First-principles data

formula & symmetry & case & theory & remark & result & experiment \\
\hline
yttrium indium oxide (YInO$_{3}$) & P6$_{3}$/mmc & - & PBEsol & - & cell volume per atom 14.0 Å^3/atom & YInO3 (P63cm): volume 13.86 Å³/atom (diffraction) \\
AuIn2 & I4/mcm & - & PBEsol & - & cell volume per atom 21.7 Å^3/atom & AuIn2 (Fm-3m): volume 22.91 Å³/atom (diffraction) \\
Al2 Ga1 In1 N3 P1 & R3m & superlattice with a 1 + 1 repeat & PBEsol & - & computed E$_{gap}$ 0.00 eV & - \\
NpGa2 & P6/mmm & - & HSE12s & - & density of electronic states g(E) within roughly 0.4 eV on either side of the Fermi level 0.423 states/eV per atom; degree of spin polarisation around E$_{F}$ 11.81 %; largest local magnetic moment (spin contribution) 3.851 μB & - \\
As1 Se3 Sn1 & - & two-dimensional crystal, bilayer, one layer rotated by 180°, Se directly above Se & r2SCAN & - & work function Φ 5.14 eV & - \\
Co2 Fe1 Mn4 Pd4 Pt1 & P1 & superlattice with a 2 + 2 repeat & PBEsol & not the ground state & degree of spin polarisation around E$_{F}$ -20.46 % & - \\
K2AlInSb2 & P21/m & 4 + 4 superlattice & PET-OMAD-S (machine-learned potential) & - & cell volume per atom 33.8 Å^3/atom & - \\
PbZnSeTe & - & sheet, two layers, turned 180°, Se over a hollow & v2-sregTM & doubtful & electron affinity 4.32 eV & - \\
Al1 Ga3 Sr1 & I4mm & - & PBEsol & - & formation energy from the elements -0.38 eV per atom & - \\
Ge1 Se1 Sn1 Te1 & R3m & - & MACE-MPA-0 (machine-learned potential) & - & formation energy from the elements -0.27 eV per atom & - \\
Ta1 Ti1 & Pm$\bar{3}$m & superlattice with a 1 + 1 repeat & rSCAN & - & cell volume per atom 17.4 Å^3/atom & - \\
Heusler Co$_{2}$MnSi & Fm$\bar{3}$m & - & PBEsol & - & cell volume per atom 10.7 Å^3/atom & volume 11.09 Å³/atom (diffraction) \\
Ti4GaCuZn6 & P2/m & 1 + 1 superlattice & PBEsol & - & total magnetic moment per atom 0.34 Bohr magnetons per atom & - \\
TiCo2Si & Fm-3m & - & r2SCAN & - & total magnetic moment per atom 0.50 Bohr magnetons per atom & saturation moment per atom 0.49 μB (L2_1 Heusler, 5 K, SQUID magnetometry) \\
WSTe & - & sheet, two layers, turned 180°, S over Te & r2SCAN & doubtful & work function Φ 3.05 eV & - \\
Co1 Ni3 S2 Se2 & Cmm2 & superlattice with a 1 + 1 repeat & r2SCAN+rVV10 & - & formation energy from the elements -0.38 eV per atom & - \\
LiYbAg2SbP & P3m1 & 1 + 1 superlattice & PET-OMat-S (machine-learned potential) & - & B$_{0}$ 71 GPa & - \\
Br2 Cs2 F4 Hf1 & C2/m & - & r2SCAN & - & effective mass of electrons 2.76 m₀ & - \\
HfZrTiAlN & Pmma & 2 + 2 superlattice & r2SCAN & - & formation energy from the elements -1.07 eV per atom & - \\
NbSe2 & R3m & - & r2SCAN+D3(BJ) & - & density of electronic states g(E) within roughly 0.4 eV on either side of the Fermi level 0.602 states/eV per atom & - \\
Ba1 Ca1 Si4 & P6/mmm & superlattice with a 1 + 1 repeat & PET-OMAD-S (machine-learned potential) & - & C11 70.52 GPa; C12 76.00 GPa; C13 26.37 GPa; C33 91.29 GPa; C44 40.85 GPa & - \\
Co1 In1 Mg1 Pt1 & P4/mmm & superlattice with a 2 + 2 repeat & TM & - & density of electronic states g(E) within roughly 0.4 eV on either side of the Fermi level 0.631 states/eV per atom & - \\
Mn2FeGa & P4/mmm & - & PET-OMat-S (machine-learned potential) & doubtful: it relaxed to a cell whose proportions differ from the given one's by over 8% & cell volume per atom 12.0 Å^3/atom & - \\
Ge4SSe3 & Pm & - & r2SCAN+rVV10 & - & effective mass of electrons 0.27 m₀ & - \\